| formula | space group | case | functional | remark | ω_max(Γ) [1/cm] | observed |
|---|---|---|---|---|---|---|
| CaGaGePt2 | I4mm | - | GGA-PBEsol | without LO-TO splitting | 262 | - |
| K4Sb2Zn | R-3m | - | vdW-DF-cx | without LO-TO splitting | 291 | - |
| CdHf2Mg2O8Zn | Imm2 | - | PBE0 | without LO-TO splitting | 702 | - |
| Ca2Pt3Rh | R-3m | - | PET-OMat-S (machine-learned potential) | without LO-TO splitting | 230 | - |
| Ge6SSe4Te | P3m1 | - | r²SCAN | doubtful: it relaxed to a cell whose proportions differ from the given one's by over 8%; without LO-TO splitting | 257 | - |
| RbK3Zn2As2H2 | Pm | -2.4% uniaxial strain along [001] | GGA-PBEsol | without LO-TO splitting | 1295 | - |
| V3W5 | Im-3m | - | GGA-PBEsol | without LO-TO splitting | 303 | - |
| Fe2Si | P-3m1 | - | SevenNet-l3i5 (machine-learned potential) | without LO-TO splitting | 351 | - |
| Sn2Cd3SSe4 | R3m | - | PET-OMat-S (machine-learned potential) | without LO-TO splitting | 188 | - |
| CGaW2 | R3m | biaxially strained by -1.2% in the (0001) plane | HSE | without LO-TO splitting | 717 | - |
| F2Fe2OPb2S2 | I4/mmm | biaxially strained by -2% in the (001) plane | PET-OMat-S (machine-learned potential) | without LO-TO splitting | 586 | - |
| InN (indium(III) nitride) | F-43m | pressurized to 5 GPa | vdW-DF3-opt2 | without LO-TO splitting | 471 | InN (F-43m): highest zone-centre phonon 457 cm⁻¹ (film, Raman scattering) |
| In2GaAlAs4 | P3m1 | - | r²SCAN | without LO-TO splitting | 361 | - |
| Cd3Nb | Pm-3m | - | r²SCAN | without LO-TO splitting | 187 | - |
| Ga3Ru2 | I4/mmm | - | r²SCAN | without LO-TO splitting | 241 | - |
| LiNiRhSc | F-43m | constrained to the ScRhNiZn lattice | PET-OMat-S (machine-learned potential) | without LO-TO splitting | 395 | - |